Calculated properties

We ran PBE on the (11-20) surface of rhombohedral Bi (R-3m) (4.6 Å film) and found that its density of electronic states g(E) within roughly 0.2 eV on either side of the Fermi level is 0.343 states/eV per atom. When a Sb substitutional on Hf (next to 6 Se) in HfSeTe (P-6m2) (under -0.5% of biaxial strain in the (0001) plane, 25% Sb) is calculated with LDA, the density of electronic states g(E) within roughly 0.4 eV on either side of the Fermi level is 0.575 states/eV per atom. We ran PBE on Pb4C3Ge (P-4m2) (remark: doubtful) and found that its density of electronic states g(E) within roughly 0.4 eV on either side of the Fermi level is 0.200 states/eV per atom. We ran PBEsol on a Ru substitutional on Co (next to 2 Co, 6 Ni and 4 Pt) in Co-Pt-Ni compound Co3Pt2Ni3 (Pmmm) (1 in 12) and found that its a-axis length is 3.602 Å, its lattice parameter b is 3.652 Å, its length of lattice vector c is 7.188 Å, its average nearest-neighbor distance at the 12-coordinate dopant site is 2.581 Å and its relative change in volume per atom is 0.846 %. When VO2(R) is calculated with PBEsol, the density of electronic states g(E) within roughly 0.4 eV on either side of the Fermi level is 0.536 states/eV per atom, the spin polarisation near the Fermi level is 70.94 % and the largest on-site spin moment is 0.796 Bohr magnetons. We ran HSE06 on a (010) slab of hafnium titanium oxide HfTiO4 (P21/m) (7.3 Å film) and found that its calculated Eg is 5.05 eV. When HfTiO4 (orthorhombic, Pbcn) is measured, the optical gap is 3.42 eV (film, as deposited, indirect allowed transition, XPS Hf:Ti 0.48:0.52, optical absorption). When the aluminum indium phosphide AlIn3P4 (P-43m) is calculated with LDA (remark: doubtful: it includes the strain energy of another functional's geometry), the mixing energy relative to InP and AlP in the F-43m structure is 6.890 meV per atom. We ran GLLB-SC on a (11-20) slab of α-GeTe (R3m) (6.3 Å film) and found that its calculated Eg is 1.05 eV. Measurements on bulk GeTe (distorted rock salt, R3m) find a band gap of 0.6 eV. When In3NAsSb (P1) is calculated with MACE-MPA-0 (machine-learned potential), the cell volume per atom is 25.8 Å³ per atom. When the (0001) surface of GaAlO3 (R-3) (17.7 Å film) is calculated with PBE, the ionization potential is 6.58 eV. We ran PBE on a (100) slab of tantalum niobium nitride TaNb3N4 (Imm2) (5.9 Å film) and found that its calculated Eg is 0.00 eV. When a (101) slab of C16 Zr2Fe (10.4 Å film) is calculated with r2SCAN, the work function φ is 3.78 eV. When the aluminum indium gallium nitride Al3In3Ga2N8 (Cm) is calculated with PBEsol, the D_calc is 5.628 g/cm^3, the average nearest-neighbor distance is 1.941 Å, the a-axis length is 10.72 Å, the lattice parameter b is 6.563 Å, the length of lattice vector c is 7.797 Å and the lattice parameter β (conventional cell) is 133.3 deg. When a neutral Ge antisite on the Zr site (site 2 of 2) in Zr2SiGeO8 (C2) (24-atom cell) is calculated with r2SCAN, the mean outward NN displacement Δr around the defect is -0.046 Å and the maximum host-atom displacement is 0.245 Å. We ran PBE+D3(BJ) on a (11-20) slab of Al2B3As5 (R3m) (7.2 Å film) and found that its ionization potential is 4.96 eV. We ran revPBE on a neutral In antisite on the Ag site (site 1 of 4) in Ag-In-Sn compound Ag6InSn (Pmm2) (32-atom cell, from the pure elements) (remark: doubtful: it includes the strain energy of another functional's geometry) and found that its defect formation enthalpy ΔHf is -0.05 eV.